Simulation summary

InGa3As4 (space group P-4m2)
functional: PET-MAD-S 1.6 (machine-learned potential)
cell volume per atom: 24.2 Å³ per atom

B2 MgLa (space group Pm-3m)
functional: r2SCAN+D3(BJ)-ATM
cell volume per atom: 30.8 Å³ per atom
experiment: volume = 31.05 Å³/atom (diffraction)

YScInN3 (space group I4mm)
functional: PBE
cell volume per atom: 13.2 Å³ per atom

CoRu (space group P3m1, no. 156), -1% biaxial strain in the (0001) plane
functional: r²SCAN
remark: doubtful
cell volume per atom: 12.1 Å³ per atom

fluorite-type Sn2Pt (space group Fm-3m, no. 225)
functional: PBE
cell volume per atom: 23.3 Å³ per atom
experiment: volume = 22.25 Å³/atom (diffraction)

AgCuIn4 (space group I422), +3% uniaxial strain along [001]
functional: vdW-DF-C09
cell volume per atom: 20.9 Å³ per atom

ordered Sc0.5Ga0.5N (space group R3m, no. 160)
functional: PBE
cell volume per atom: 13.3 Å³ per atom

Al4ZnAg2Pd (space group Amm2, no. 38), -1.6% biaxial strain in the (010) plane
functional: PBEsol
cell volume per atom: 15.6 Å³ per atom

HfZr3N4 (space group P4/mmm)
functional: PET-MAD-S 1.6 (machine-learned potential)
cell volume per atom: 12.0 Å³ per atom

GeSi11 (space group Cm, no. 8), -1.6% biaxial strain in the (001) plane
functional: MACE-MPA-0 (machine-learned potential)
cell volume per atom: 20.4 Å³ per atom

BiSb3SeTe5 (space group Cm, no. 8), -1% biaxial strain in the (001) plane
functional: r2SCAN+D3(BJ)
cell volume per atom: 32.0 Å³ per atom

ordered Mg0.375Zn0.625O (space group Pm, no. 6), +2% biaxial strain in the (001) plane
functional: PBE
cell volume per atom: 13.0 Å³ per atom

Si6C5Ge (space group Cm), -1.2% biaxial strain in the (001) plane
functional: PET-OMAD-S (machine-learned potential)
cell volume per atom: 11.5 Å³ per atom

NbTaLiAgO6 (space group R3, no. 146), -2% uniaxial strain along [0001]
functional: MACE-MPA-0 (machine-learned potential)
cell volume per atom: 11.9 Å³ per atom

Ga6NiTb4Ge6 (space group Im-3m, no. 229)
functional: PBE
cell volume per atom: 19.2 Å³ per atom

cubic zirconia (space group Fm-3m, no. 225)
functional: vdW-DF-C09
cell volume per atom: 10.9 Å³ per atom
experiment: volume = 10.99 Å³/atom (diffraction)

Co2Ru2TiTa (space group Imm2, no. 44), -1.5% biaxial strain in the (010) plane
functional: SevenNet-l3i5 (machine-learned potential)
cell volume per atom: 13.7 Å³ per atom

InAl2Ga3N3P3 (space group P31m, no. 157), +1.5% biaxial strain in the (11-20) plane
functional: LDA
cell volume per atom: 15.9 Å³ per atom

iron trigallide (space group P4_2/mnm, no. 136)
functional: PET-OMat-S (machine-learned potential)
cell volume per atom: 16.1 Å³ per atom
experiment: volume = 16.12 Å³/atom (diffraction)

SiIn (space group I-4m2, no. 119), at 1.5 GPa
functional: PW91
cell volume per atom: 21.6 Å³ per atom

AgIn5Te8 (space group C2), at 3 GPa
functional: PBEsol
cell volume per atom: 31.3 Å³ per atom

Mg2Zn2S3Se (space group P3m1)
functional: MACE-MPA-0 (machine-learned potential)
cell volume per atom: 22.6 Å³ per atom

GaAlSb2 (space group P3m1), +1.5% uniaxial strain along [1-100]
functional: PET-OMat-S+D3(BJ) (machine-learned potential)
cell volume per atom: 29.2 Å³ per atom

SbB3N4 (space group Pmm2, no. 25)
functional: PBE+D3(BJ)
cell volume per atom: 13.1 Å³ per atom